First-principles data

crystal, symmetry, case, measured, theory, remark, lowest direct r2SCAN+G0W0 bandgap [eV], "energy difference between the lowest direct and fundamental quasiparticle gaps (G₀W₀, r²SCAN starting point) [eV]"
KMgBi, "P4/nmm, #129", start: r²SCAN, "band gap 0.02 eV (single crystal, 5.2 K, scanning tunnelling spectroscopy)", G0W0 from r2SCAN, -, 1.42, 0.00
AgCoP2Se6, "P2/c, #13", -, -, G0W0 from r2SCAN, -, 1.71, 0.07
IrP3H3, "C2/m, #12", start: r²SCAN, -, G0W0 from r2SCAN, -, 2.78, 0.44
orthorhombic thallium iodide, -, start: r²SCAN, band gap 2.8 eV, G0W0 from r2SCAN, -, 3.27, 0.00
KNaS, "Pnma, #62", -, -, G0W0 from r2SCAN, -, 4.68, 0.00
NaMgI3, "R-3, #148", start: r²SCAN, -, G0W0 from r2SCAN, -, 5.58, 0.00
Sn5Sb2Te8, "P-3m1, #164", start: r²SCAN, -, G0W0 from r2SCAN, -, 0.45, 0.13
NaLiSr2F6, "Fm-3m, #225", -, -, G0W0 from r2SCAN, -, 11.08, 0.00
CaH(NH2), "Pnma, #62", -, -, G0W0 from r2SCAN, -, 6.65, 0.26
K3TiS4, Pmm2, start: r²SCAN, -, G0W0 from r2SCAN, -, 2.27, 0.00
Na4ZnO3, "P-1, #2", start: r²SCAN, -, G0W0 from r2SCAN, -, 3.82, 0.00
AcSCl, "Pnma, #62", start: r²SCAN, -, G0W0 from r2SCAN, -, 5.00, 0.14
Cs2Pt3S4, Fmmm, start: r²SCAN, -, G0W0 from r2SCAN, -, 2.90, 0.12
potassium bisulfate, "P21, #4", start: r²SCAN, -, G0W0 from r2SCAN, -, 9.74, 0.02
ZnBeVN3, Cc, -, -, G0W0 from r2SCAN, -, 2.92, 0.38
LaEr3S6, P21/m, -, -, G0W0 from r2SCAN, 4f levels left out, 2.33, 0.00
Cs2ZnSn, "Cmcm, #63", start: r²SCAN, -, G0W0 from r2SCAN, -, 1.30, 0.00
CdBrF, "Pmmn, #59", -, -, G0W0 from r2SCAN, -, 4.54, 0.13
SrSO4·H2O, "P32, #145", start: r²SCAN, -, G0W0 from r2SCAN, -, 9.45, 0.00
BaLaMgTaO6, "I-4, #82", start: r²SCAN, -, G0W0 from r2SCAN, -, 6.61, 0.00
Li4NbS2Cl3, "P-6m2, #187", start: r²SCAN, -, G0W0 from r2SCAN, -, 1.90, 0.24
β-magnesium sulfate, -, -, -, G0W0 from r2SCAN, -, 9.79, 0.06
ZnSi2S5, "C222, #21", -, -, G0W0 from r2SCAN, -, 4.85, 0.36
YAsOSe2, "P21/m, #11", -, -, G0W0 from r2SCAN, -, 0.56, 0.00